Computed values

Formula  Symmetry  Theory  Volume [Å³/atom]  experimental value
Rb$_2$SiAs$_2$  Ibam  r2SCAN+rVV10  32  -
BaH(OH)  P4/nmm  DFT-r2SCAN  14  -
Cu$_2$HgGeTeSe$_3$  Cm  r2SCANh  24  -
ErMgTl  P$\bar{6}$2m  DFT-r2SCAN  25  -
LaTi$_4$Se$_8$  C2  DFT-r2SCAN  25  -
germanium disulphide  Fd$\bar{3}$m  DFT-r2SCAN  20  GeS2 (I-42d): volume 22.88 Å³/atom (diffraction)
Ti$_3$AlO  Pm$\bar{3}$m  DFT-r2SCAN  14  -
Au4Pb3  Cmcm  DFT-r2SCAN  24  -